First-principles data

TaYAs (space group I4/mmm, tetragonal) by r2SCAN+SOC => density of states within about 0.2 eV of the Fermi level 0.579 states/eV per atom
ordered ScSi0.75Ge0.25 (space group Cm, monoclinic) by DFT (PBEsol) => density of states within about 0.4 eV of the Fermi level 0.523 states/eV per atom, shear modulus (Hill average) 72.12 GPa, Young's modulus (Hill average) 176.3 GPa, highest zone-centre vibration of the computed cell 387.5 cm⁻¹, energy of mixing from ScSi and ScGe in the Cmcm structure 4.255 meV/atom, Poisson's ratio (Hill average) 0.222
TlAgTe (space group Pnma, orthorhombic) by DFT (r2SCAN) => shear modulus (Hill average) 11.62 GPa, Young's modulus (Hill average) 31.72 GPa, Poisson's ratio (Hill average) 0.364, longitudinal speed of sound in a polycrystal 2.526 km/s, transverse speed of sound in a polycrystal 1.166 km/s
WVTe4 (space group P-6m2) by hybrid DFT (HSE06) (remark: doubtful: it includes the strain energy of another functional's geometry) => energy of formation -0.29 eV/atom
ordered W0.5Mo0.5Ru (space group Pmmm, orthorhombic) by hybrid DFT (HSE06) => volume 14.4 Å³/atom
V2BaP2 (space group I4/mmm, tetragonal) by r2SCAN+SOC => energy of formation -0.99 eV/atom
MgPtCuTl (space group F-43m) by DFT (PBEsol) => volume 16.6 Å³/atom
SrBaPBr (space group R3m, rhombohedral) by DFT (r2SCAN) => mean electronic relative permittivity 4.981, long-wavelength refractive index (mean over directions) 2.232
PdAg5 (space group Cmmm), +2.4% biaxial strain in the (100) plane by r2SCAN+D3(BJ)-ATM => density of states within about 0.2 eV of the Fermi level 0.257 states/eV per atom, energy relative to the unstrained cell 5.538 meV/atom, mean in-plane stress, positive in tension 2.038 GPa
SrCaHf3O8 (space group Cm) by SevenNet-l3i5 (machine-learned potential) => shear modulus (Hill average) 48.90 GPa, Young's modulus (Hill average) 128.0 GPa, highest zone-centre vibration of the computed cell 632.1 cm⁻¹, energy of mixing from Ca2Hf3O8 and Sr2Hf3O8 in the C2/m structure 4.053 meV/atom, Poisson's ratio (Hill average) 0.309, longitudinal speed of sound in a polycrystal 5.098 km/s
CaKBr3 (space group Cmcm, orthorhombic), under biaxial strain of -2.25% in the (001) plane, other dimensions fixed by EV93 => computed smallest direct gap 5.131 eV
ordered Sn0.25Si0.75 (space group R-3m, rhombohedral), (0001)-plane biaxial strain: +1.5% by DFT (r2SCAN) => lattice constant a 4.107 Å, lattice constant c 39.60 Å, density 3.496 g/cm³, mean distance to the nearest neighbour 2.430 Å, shortest distance from Si to its first shell of neighbours 2.349 Å, longest distance from Si to its first shell of neighbours 2.608 Å
ReMoS3Te (space group P3m1, trigonal) by HSE06+D3(BJ) => computed band gap 0.00 eV
ordered Fe3Sn0.5Ge0.5 (space group P4/mmm, tetragonal), constrained to the Fe6GaGe lattice by hybrid DFT (HSE06) (remark: doubtful: it relaxed to a cell whose proportions differ from the given one's by over 8%) => density of states within about 0.2 eV of the Fermi level 0.332 states/eV per atom, spin polarisation near the Fermi level -27.77 %, largest spin moment on one atom 3.087 μB
Ga2In2TeSe5 (space group Cm, monoclinic) by r2SCAN+D3(BJ) => mean electron mass 0.15 m_e
TiSrN2 (space group P4/nmm, tetragonal) by HSEsol => computed band gap 1.87 eV; vs experiment: band gap = 1.63 eV (polycrystal, optical absorption edge)